Computed values

| Crystal | Symmetry | Theory | Result | lab value |
|---|---|---|---|---|
| GaO2Tl | P4_12_12 | r²SCANh | theoretical smallest direct band-gap energy Eg,dir 3.70 eV; theoretical electronic band gap Eg with SOC included 3.36 eV; ρ 7.75 g/cc; energy above the lowest-energy combination of other phases 27 meV/atom | - |
| AgCs3Cu2STe2 | Cmcm | r²SCANh | theoretical smallest direct band-gap energy Eg,dir 2.58 eV; ρ 4.18 g/cc; energy above the lowest-energy combination of other phases 34 meV/atom | - |
| Mn4O9Ta2 | P-3c1 | r²SCAN+U | theoretical smallest direct band-gap energy Eg,dir 3.14 eV | band gap 3.5 eV (powder, UV-vis diffuse reflectance) |
| RbLa3Hf4Ta2Te2O24 | P-3 | HSE06 hybrid DFT | theoretical smallest direct band-gap energy Eg,dir 5.04 eV | - |